Simulation summary

[PBE] ordered InGa₀.₅Al₀.₅O₃ (space group #146), neutral Al-site vacancy (V(Al)), 40-atom cell (remark: doubtful): total spin magnetic moment of the cell = 2.998 μB
[r2SCAN] ordered ZnSe₀.₅Te₀.₅ (space group #115): V/N = 25.6 Å3/atom
[r2SCAN+SOC] Li₂AgF₅ (space group #63) (remark: doubtful: it includes the strain energy of another functional's geometry): enthalpy of formation = -2.12 eV/atom
[PBE] ordered Ta₀.₅Nb₀.₅C (space group #174) (remark: doubtful: the cell's symmetry or starting geometry may have kept it from a lower structure): bulk modulus B = 251 GPa
[PBE] PdIr (space group #166): density of electronic states g(E) within roughly 0.2 eV on either side of the Fermi level = 1.238 states/eV per atom, mean carrier speed at the Fermi energy = 4.063 10⁵ m/s
[PBE0@PBE] HfSSe (space group #8), two-dimensional structure, 1 layer: VBM depth below vacuum = 6.54 eV
[optB88-vdW] RhGe (space group Pnma), (100) surface, 5.7 Å film (remark: doubtful): work function Φ = 4.95 eV
[HSE06@PBE] cubic Cs₃AlF₆, neutral Al-site vacancy (V(Al)), 40-atom cell: calculated width of the largest electronic gap close to EF = 5.964 eV, calculated HOMO-LUMO energy gap ΔEHL = 1.397 eV, total spin magnetic moment of the cell = 3 μB, maximum atom-resolved spin moment = 0.302 μB
[PBE] CrB-type ZrNi: V/N = 16.8 Å3/atom [observed: volume = 16.65 Å³/atom (diffraction)]
[HSE03] SnBiSbTe₄ (space group #160), two-dimensional structure, 2 layers: calculated minimum direct band gap = 0.608 eV
[PBEsol] LaYSc₂O₆ (space group #8) (remark: doubtful): hole eff. mass (directional harmonic avg.) = 2.132 m_0
[WC] L12 Mg₃Sn, neutral antisite Mg on the Sn sublattice (Mg(Sn)), 32-atom cell (remark: doubtful): density of electronic states g(E) within roughly 0.4 eV on either side of the Fermi level = 0.423 states/eV per atom
[PBEsol] (101̄0)-oriented RhCo surface (space group #194), 4.5 Å film: surface energy per unit area = 2.31 J/m²
[LDA] α-SnO (space group #129), two-dimensional structure, 1 layer (remark: doubtful: it includes the strain energy of another functional's geometry): enthalpy of formation = -1.28 eV/atom
[PBEsol] B1 KF: V/N = 18.7 Å3/atom [observed: volume = 19.11 Å³/atom (diffraction)]
[RPBE] (112̄0)-oriented ordered ZnS₀.₅Se₀.₅ surface (space group #156), 3.9 Å film: calculated minimum direct band gap = 2.959 eV